Calculated properties

* hafnia, thin film exposing the (001) face, thickness ≈ 8 Å: HSE06@PBE theoretical band gap 4.77 eV
* Li3Au [Fm-3m], neutral Li-on-Au antisite, 32-atom cell, Au-rich: PBEsol (remark: doubtful) formation energy 2.12 eV
* ordered Cd0.5Hg0.5ZnPBr0.75Cl0.25 [Fmm2, no. 42]: PET-OMAD-S (machine-learned potential) transverse speed of sound in a polycrystal 1.685 km/s, elastic Debye temperature 191.4 K
* Zr2IrAuSn2 [R3m], (11-20) surface, 9.0 Å film: r²SCAN (remark: doubtful: it includes the strain energy of another functional's geometry) surface energy 1.80 J/m²
* ordered In0.5Al0.5BP2 [Amm2, no. 38]: r²SCAN volume 16.9 Å³ per atom
* TaMoO4 [P21/c, no. 14], (001)-oriented surface, slab thickness = 5.0 Å: PBEsol density of states within about 0.2 eV of the Fermi level 0.540 states/eV per atom
* WSSe [P-3m1, no. 164]: LDA theoretical smallest direct gap 1.692 eV [measured: WSSe (alloy, P63/mmc): optical gap = 1.77 eV (1 layer, micro-photoluminescence peak)]
* β-silicon carbide, (110)-oriented surface, H-terminated 10.8 Å slab: LDA (remark: doubtful: it includes the strain energy of another functional's geometry) surface energy relative to the bulk and H2 molecules -0.401 J/m²
* zinc-blende Si0.5Ge0.5, (110)-oriented surface, H-terminated 4.0 Å slab: LDA ionization potential 4.91 eV
* Mo4SSeTe6 [Pm], sheet, 1 layer: r²SCAN density of states within about 0.2 eV of the Fermi level 0.287 states/eV per atom
* ordered Na0.5Li0.5TaO3 [R3, no. 146]: PBEsol shear modulus (Hill average) 38.54 GPa, Young's modulus (Hill average) 100.4 GPa, highest zone-centre vibration of the computed cell 783.5 cm⁻¹, energy of mixing from LiTaO3 and NaTaO3 in the R-3 structure 9.195 meV/atom, Poisson's ratio (Hill average) 0.303, longitudinal speed of sound in a polycrystal 4.489 km/s
* Ni4ZnCdO8 [I-4]: PBE (remark: doubtful: it includes the strain energy of another functional's geometry) energy of mixing from Ni2ZnO4 and Ni2CdO4 in the I41/a structure 13.08 meV/atom
* SnSSe [P3m1]: PBE+D3 volume 25.0 Å³ per atom
* Pb4S3O, two-dimensional structure: PBEsol ionization potential 3.96 eV
* barium pernitride [C2/c, no. 15], nitrogen-site selenium, 1 of 16 replaced: PBEsol density of states within about 0.4 eV of the Fermi level 0.504 states/eV per atom
* BiPd [P63/mmc, no. 194], (11-20)-oriented surface, slab thickness = 8.6 Å: PBE mean distance to the nearest neighbour 2.792 Å, distance between the film's outermost nuclei 6.486 Å, shortest distance between two atoms 2.765 Å
* In2B [Pnnm], (001) surface, 5.7 Å film: PBE+D4 work function 3.88 eV
* Ba2SnPbO6 [I4/m]: PBE0@PBE (remark: doubtful: the k-points may have missed a band edge, or a crossing of bands) theoretical band gap 1.63 eV
* D019 trititanium aluminide: HSE06 theoretical band gap 0.00 eV [measured: band gap = 0 eV (metallic, no gap)]
* ordered Mg0.5Zn0.5O [R-3m, no. 166], (11-20)-oriented surface, slab thickness = 6.1 Å: PBE mean distance to the nearest neighbour 2.011 Å, distance between the film's outermost nuclei 4.547 Å, shortest distance between two atoms 1.986 Å
* Ni2PI [Pmn21], (100) surface, 7.0 Å film: r²SCAN+rVV10 work function 4.54 eV
* Ta2NbC3 [P-6m2, no. 187], carbon-site oxygen (next to 2 Nb and 3 Ta), 1 of 18 replaced: r²SCAN lattice constant a 3.701 Å, lattice constant c 13.24 Å, mean distance from the doped site to its 5 nearest neighbours 2.204 Å, change in volume per atom -0.235 %
* anhydrite (calcium sulfate), (100)-oriented surface, slab thickness = 7.0 Å: HSE06@PBE theoretical band gap 7.47 eV
* ZrHfO4 [P-4m2]: rSCAN theoretical band gap 4.77 eV